Calculated properties

compound  space group  case  method  remark  result  experiment
Mn2 Mo1 N1  No. 160  under biaxial strain of +2% in the (11-20) plane, other dimensions fixed  PBEsol+DMFT  -  maximum PM-phase persistent d-shell moment 1.594 μB; maximum short-time (τ = 0) d-shell moment 2.546 μB; ratio of the quasiparticle effective mass to the band mass 2.581  -
AlSn2NbO6  Amm2  -  DFT (r2SCAN)  -  theoretical density 5.990 g cm⁻³; ⟨dNN⟩ 1.935 angstrom; unit-cell edge length a 7.684 angstrom; lattice parameter b 5.667 angstrom; c-axis length 5.772 angstrom; average distance from the Sn site to its 2 nearest neighbors 2.242 angstrom  -
Br1 Ca1 Cs1 O6 Sr1  No. 146  fixed CsSrCaO6I cell  DFT (r2SCAN)  doubtful  hole effective mass mh* harmonically averaged over directions 4.405 m_0  -
Pt5 Sb1 Sn1  No. 123  -  SevenNet-l3i5 (machine-learned potential)  -  incompressibility 173 GPa  -
La1 O1 Se2 Te1  No. 129  (001) biaxial strain, ε = +2.25%  MVS  -  electronic density of states near the Fermi level (within about 0.2 eV) 0.171 states/eV per atom  -
C18H16O4S2  No. 14  at 2 GPa  HSE06+D3  -  atomic volume 9 Å3/atom  C18H16O4S2 (P21/c) at ambient pressure: volume = 10.39 Å³/atom (293 K, diffraction)
Ba2 Hf3 O9 Sr1  No. 123  at 3 GPa  rev-vdW-DF2  -  calculated VBM–CBM gap 3.8 eV  -
Co5 Ti1  No. 216  (001) biaxial strain, ε = +0.75%  DFT-LDA  -  net magnetic moment μ 1.0 μ_B/atom  -
AsOF  P21  started as P21  rev-vdW-DF2  -  smallest separation between any arsenic atom and another atom 1.809 angstrom  -
Ga2 S1 Se1 Te1  No. 9  -  hybrid DFT (HSE06)  doubtful  hole effective mass mh* harmonically averaged over directions 0.536 m_0  -
1:2 ordered perovskite Ba3NiNb2O9  -  ε_[11-20] = -2.25%, uniaxial  DFT (r2SCAN)  -  highest spin moment of any atom 1.683 μB; strain energy per atom 5.199 meV/atom; σ_uniaxial (tensile > 0) -5.313 GPa  unstrained Ba3NiNb2O9 (P-3m1): ordered moment = 1.81 μB (for Ni, 2 K, neutron powder diffraction)
C1 Hf2 Mg1  No. 160  -  DFT (r2SCAN)  -  electronic density of states near the Fermi level (within about 0.2 eV) 0.571 states/eV per atom; mean magnitude of the group velocity on the Fermi surface 3.760 10⁵ m/s; Hill-averaged shear modulus GH 35.98 GPa; Young's modulus (Voigt–Reuss–Hill average) 96.78 GPa; elastic stiffness constant C11 234.4 GPa; elastic stiffness constant C12 81.00 GPa  -